Calculated properties

Experimentally, unstrained ScCuO2 (R-3m) has a volume of 12.75 Å³/atom (diffraction). When 3R-ScCuO₂ ((11-20) plane strained biaxially by +0.5%) is calculated with MACE-MPA-0 (machine-learned potential), the volume is 13 Å³/atom.
When AlBN₂ in P3m1 ((0001) plane strained biaxially by -1%) is calculated with r2SCAN, the lattice constant a is 2.829 Å, the lattice constant c is 4.664 Å, the density is 3.381 g/cm³, the mean distance to the nearest neighbour is 1.636 Å, the shortest distance from Al to its first shell of neighbours is 1.787 Å and the longest distance from Al to its first shell of neighbours is 1.882 Å.
We ran r2SCAN on Cd4ZnS4Te in I-4m2 and found that its mean electron mass is 0.14 m_e.
We ran LDA on NiAs-type ScTe (+1% axial strain in the [1-100] direction) and found that its lowest optical phonon at the zone centre (negative if imaginary) is 124.1 cm⁻¹.